Simulation summary

According to GW (G0W0@PBE), Pb2HfTiO6 (P4/mmm) has a calculated band gap of 2.57 eV.
At the HSE06@PBE level, a two-dimensional (2D) nanosheet of ZnCl$_{2}$ (biaxially strained in plane by +2%) shows a calculated band gap of 5.77 eV.
According to HSE03, ZrVS$_{4}$ (P$\bar{6}$m2, No. 187) (+1% biaxial strain in (0001), no Poisson relaxation) has a calculated band gap of 0.00 eV.
At the DFT (LDA) level, ScGaN2 (P3m1) (on the lattice of InGaN2) shows a calculated band gap of 2.28 eV.
According to rev-vdW-DF2, GeBi$_{4}$Te$_{7}$ (P$\bar{3}$m1, No. 164) has a calculated band gap of 0.39 eV. In the lab, it shows a band gap of 0.21 eV (powder, temperature dependence of resistivity in the intrinsic region).
At the hybrid DFT (HSE06) level, NaSr$_{2}$SiI (P4mm, No. 99) (applied [100]–[001] shear of +4.5%) shows a calculated band gap of 0.28 eV.
According to DFT (r2SCAN), Hf$_{2}$ZrMoO$_{8}$ (P2, No. 3) has a calculated band gap of 0.00 eV.
At the DFT-PBE level, ordered Si$_{0.5}$Ge$_{0.5}$ (Imm2, No. 44) (biaxial ε$_{∥}$ = -0.5%, (001) plane) shows a calculated band gap of 0.00 eV. Experimentally, Si0.5Ge0.5 (alloy, amorphous) has an optical gap of 1.45 eV (film, hydrogenated a-Si,Ge:H, about 50 at.% Ge, glow discharge, Tauc plot).
According to optB88-vdW, Ti$_{3}$Co$_{3}$Ge$_{2}$Si (P$\bar{6}$, No. 174) has a calculated band gap of 0.00 eV.
According to HSE06@PBE, hexagonal BaCl$_{2}$ (-1.5% [11$\bar{2}$0] uniaxial strain) has a calculated band gap of 5.85 eV.
At the vdW-DF level, Ge$_{2}$Sb$_{2}$Se$_{2}$Te$_{3}$ (Cm, No. 8) (biaxial ε$_{∥}$ = -0.75%, (100) plane) shows a calculated band gap of 0.00 eV.
At the HSE06@PBE level, Cs4ClBr3 (Cmmm) (-1.5% biaxial strain in the (001) plane, other dimensions held) shows a calculated band gap of 5.59 eV.
At the HSE06@PBE level, WSSe (P$\bar{6}$m2, No. 187) (-2.4% biaxial strain in (0001), no Poisson relaxation) shows a calculated band gap of 0.96 eV. Experiment gives WSSe (P3m1) an optical gap of 1.9 eV (film, 1 layer, 0 K, photoluminescence).
At the optB88-vdW level, PtAg$_{3}$ (P2/m, No. 10) (in the PtCu$_{3}$ lattice) shows a calculated band gap of 0.00 eV.
At the WC level, La$_{2}$Ti$_{2}$O$_{7}$ (Cmc2$_{1}$, No. 36) shows a calculated band gap of 2.76 eV. In experiments on La2Ti2O7 (monoclinic perovskite, P21), the band gap is 3.8 eV.
At the DFT (r2SCAN) level, LaSrAlTiO$_{6}$ (F$\bar{4}$3m, No. 216) shows a calculated band gap of 3.37 eV.